Simulation summary

[r2SCAN-L] FrPtF6 in R-3m: density of states within about 0.4 eV of the Fermi level = 0.963 states/eV per atom
[r²SCAN] rhombohedral ordered Mg0.4Cd0.6S0.8Se0.2 in R3m, No. 160, biaxial ε_∥ = -1.5%, (10-10) plane: calculated smallest direct gap = 1.653 eV
[GGA-PBEsol] ZrMo3CN3 in P3m1: density of states within about 0.2 eV of the Fermi level = 0.376 states/eV per atom, shear modulus (Hill average) = 222.6 GPa, Young's modulus (Hill average) = 546.6 GPa, elastic constant C11 = 584.2 GPa, elastic constant C12 = 174.2 GPa, elastic constant C13 = 192.2 GPa
[LDA] Cu2CdSnTe4 in I-42m, +2.25% uniaxial strain along [100] (remark: without LO-TO splitting): highest zone-center phonon = 187 cm-1 [measured: unstrained Cu2CdSnTe4 (I-42m): highest zone-centre phonon 196 cm⁻¹ (powder, Raman)]
[MS1] fluorite-type PtAl2 in Fm-3m, No. 225: volume = 17.2 Å³/atom [measured: volume 17.20 Å³/atom (diffraction)]
[MACE-MPA-0 (machine-learned potential)] rhombohedral ordered Ga0.4Al0.6N in R3m, No. 160: lowest optical phonon at the zone centre (negative if imaginary) = 91.56 cm⁻¹
[PET-OMat-S (machine-learned potential)] CdMg2S2Se in Imm2: volume = 25.2 Å³/atom
[HSE06] hexagonal LaInO3 in P63/mmc, No. 194: volume = 15.6 Å³/atom [measured: LaInO3 (Pnma): volume 13.97 Å³/atom (295 K, diffraction)]